DFT results

formula  symmetry  functional  result  lab value
ZnGa2TiN4  Pmn21  HSE06  calculated least direct gap 4.37 eV; calculated band gap with spin-orbit coupling 4.02 eV; density 5.48 g/cm³; energy above competing phases 27 meV/atom  -
sulvanite-type copper tantalum sulfide  -  HSE06  calculated least direct gap 3.44 eV; calculated band gap with spin-orbit coupling 2.89 eV  optical gap 2.7 eV (at an unstated temperature, by optical absorption)